Calculated properties

## orthorhombic BAl<sub>3</sub>P<sub>2</sub>As<sub>2</sub> in Cmm2
GGA-PBEsol results
remark: without LO-TO splitting
highest Γ-point phonon frequency: 566 1/cm

## rhombohedral GeIrF<sub>6</sub> in R-3
GGA-PBEsol results
density of electronic states g(E) within roughly 0.2 eV on either side of the Fermi level: 0.580 states/eV per atom

## monoclinic La<sub>8</sub>Pt<sub>2</sub>Se<sub>2</sub>TeS<sub>3</sub> in C2/m, biaxially strained by -1.5% in the (100) plane
PET-OMAD-S (machine-learned potential) results
strain energy per atom: 6.548 meV/atom
average in-plane stress (tensile positive): -2.727 GPa

## rock-salt YSe, +1.6% uniaxial deformation along [001]
DFT-LDA results
mean atomic volume: 23 A^3/atom
observed: unstrained YSe (Fm-3m): volume = 23.19 Å³/atom (diffraction)

## monoclinic Cs<sub>2</sub>RbKCd<sub>4</sub>P<sub>4</sub> in C2/m
GGA-PBEsol results
directionally averaged hole effective mass (harmonic mean): 0.080 m_0

## Zr3Pd2PtIn3 in P-62m
GGA-PBEsol results
density of electronic states g(E) within roughly 0.2 eV on either side of the Fermi level: 0.471 states/eV per atom
G<sub>H</sub>: 52.59 GPa
VRH-averaged elastic modulus E: 140.4 GPa
elastic stiffness constant C<sub>11</sub>: 227.7 GPa
elastic stiffness constant C<sub>12</sub>: 99.90 GPa
elastic stiffness constant C<sub>13</sub>: 125.8 GPa

## orthorhombic tantalum nitride (Ta<sub>3</sub>N<sub>5</sub>) in Cmcm, -1.5% uniaxial deformation along [001]
GGA-PBEsol results
mean atomic volume: 13 A^3/atom
observed: unstrained Ta3N5 (Cmcm): volume = 12.82 Å³/atom (diffraction)

## trigonal PbAs<sub>2</sub>O<sub>6</sub> in P-31m
r2SCAN0 results
calculated VBM–CBM gap: 5.0 eV

## double perovskite Sr<sub>2</sub>AlTaO<sub>6</sub> in Fm-3m, biaxially strained by +1% in the (110) plane
GGA-PBEsol results
calculated VBM–CBM gap: 3.5 eV

## Ni3Li in I4/mmm
r2SCAN meta-GGA results
remark: doubtful: it includes the strain energy of another functional's geometry
formation enthalpy: 0.1 eV atom⁻¹

## tetragonal Ta-Co compound TaCo<sub>3</sub> in I4/mmm
MACE-MPA-0 (machine-learned potential) results
G<sub>H</sub>: 96.29 GPa
VRH-averaged elastic modulus E: 252.0 GPa
elastic stiffness constant C<sub>11</sub>: 294.6 GPa
elastic stiffness constant C<sub>12</sub>: 186.2 GPa
elastic stiffness constant C<sub>13</sub>: 173.9 GPa
elastic stiffness constant C<sub>33</sub>: 320.4 GPa

## Hf3TaSn2 in P-3m1
WC results
density of electronic states g(E) within roughly 0.2 eV on either side of the Fermi level: 0.519 states/eV per atom

## B6PBi3Sb2 in P3m1
PET-OMat-S (machine-learned potential) results
G<sub>H</sub>: 67.03 GPa
VRH-averaged elastic modulus E: 161.9 GPa
elastic stiffness constant C<sub>11</sub>: 187.0 GPa
elastic stiffness constant C<sub>12</sub>: 48.42 GPa
elastic stiffness constant C<sub>13</sub>: 37.19 GPa
elastic stiffness constant C<sub>33</sub>: 210.8 GPa

## monoclinic Li<sub>4</sub>Ba<sub>2</sub>SrCaBi<sub>4</sub> in C2/m
r2SCAN meta-GGA results
formation enthalpy: -1.0 eV atom⁻¹

## orthorhombic Pt-Ni compound PtNi in Pmmn
GGA-PBEsol results
density of electronic states g(E) within roughly 0.2 eV on either side of the Fermi level: 1.523 states/eV per atom
avg. Fermi velocity v<sub>F</sub>: 2.534 10⁵ m/s
near-E<sub>F</sub> spin polarization: -56.08 %
G<sub>H</sub>: 86.59 GPa
VRH-averaged elastic modulus E: 233.0 GPa
largest local spin magnetic moment μ<sub>spin</sub>: 0.733 μB
observed: Ni0.5Pt0.5 (alloy, Fm-3m): ordered moment = 0.28 μB (for Ni, magnetic diffuse neutron scattering)

## Pt3Cu5 in Cmmm
GGA-PBEsol results
formation enthalpy: -0.1 eV atom⁻¹

## Er3PbB in Pm-3m
r2SCAN meta-GGA results
total magnetic moment per atom: 1.8 μB per atom

## orthorhombic cesium rubidium manganese antimonide (CsRb<sub>3</sub>Mn<sub>2</sub>Sb<sub>4</sub>) in Amm2
GGA-PBEsol results
mean atomic volume: 36 A^3/atom

## cubic Mn-Sn compound Mn<sub>3</sub>Sn in Pm-3m
PET-OMat-S (machine-learned potential) results
remark: not the ground state
G<sub>H</sub>: 114.0 GPa
VRH-averaged elastic modulus E: 289.2 GPa
elastic stiffness constant C<sub>11</sub>: 312.3 GPa
elastic stiffness constant C<sub>12</sub>: 155.4 GPa
elastic stiffness constant C<sub>44</sub>: 146.5 GPa
Poisson's ratio (Voigt–Reuss–Hill average): 0.268

## tetragonal beryllium copper gallium telluride (Be<sub>2</sub>CuGaTe<sub>4</sub>) in I-42m
DD-r2SCANH results
calculated direct band gap: 2.349 eV

## tetragonal scandium uranium copper silicide (ScU<sub>3</sub>Cu<sub>8</sub>Si<sub>8</sub>) in I4mm, biaxially strained by +3% in the (001) plane
MACE-MPA-0 (machine-learned potential) results
strain energy per atom: 10.40 meV/atom
average in-plane stress (tensile positive): 3.505 GPa

## cubic Ba<sub>4</sub>Al<sub>6</sub>O<sub>12</sub>Te in I-43m
r2SCAN meta-GGA results
calculated direct band gap: 3.258 eV

## monoclinic TaV<sub>2</sub>S<sub>3</sub>Se<sub>3</sub> in Cm
rev-vdW-DF2 results
mean distance between the vanadium site and the 6 closest atoms: 2.453 angstrom

## orthorhombic Sb<sub>2</sub>GaPAs<sub>2</sub> in Imm2, same cell size and shape as In<sub>2</sub>GaPAs<sub>2</sub>
GGA-PBEsol results
remark: without LO-TO splitting
highest Γ-point phonon frequency: 341 1/cm

## orthorhombic SrCdGeSe₄ in Ama2, #40
GGA-PBEsol results
calculated VBM–CBM gap: 1.4 eV
observed: band gap = 1.9 eV (orthorhombic)

## tetragonal hafnium germanide (Hf<sub>3</sub>Ge<sub>2</sub>) in P4/mbm, (001) biaxial strain, ε<sub>∥</sub> = -3.6%, ε<sub>⊥</sub> = 0
HSE06 hybrid DFT results
density of electronic states g(E) within roughly 0.2 eV on either side of the Fermi level: 0.446 states/eV per atom
strain energy per atom: 60.75 meV/atom
average in-plane stress (tensile positive): -15.55 GPa

## monoclinic Rb-K-Sr-Pb compound Rb<sub>3</sub>KSr<sub>2</sub>Pb<sub>2</sub> in Pm
r2SCAN meta-GGA results
mean atomic volume: 54 A^3/atom

## orthorhombic ordered Zr<sub>0.75</sub>Ti<sub>0.25</sub>Se<sub>2</sub> in Imm2
GGA-PBEsol results
formation enthalpy: -1.1 eV atom⁻¹

## orthorhombic Ga<sub>5</sub>AlP<sub>2</sub>As<sub>4</sub> in Pmm2, +5.4% [010]/[001] shear strain
GGA-PBEsol results
effective mass of electrons: 0.16 m_0

## tetragonal W-Ag compound W<sub>4</sub>Ag in I4/m
BEEF-vdW results
calculated VBM–CBM gap: 0.0 eV

## orthorhombic ThSeF<sub>2</sub> in Pmmn
r2SCAN meta-GGA results
aggregate shear-wave velocity V<sub>S</sub>: 2.363 km/s
elastic Debye temperature θ<sub>D</sub>: 304.4 K

## monoclinic W-Mo compound WMo<sub>6</sub> in C2/m, biaxially strained by +0.8% in the (001) plane
EAM (force field) results
mean atomic volume: 16 A^3/atom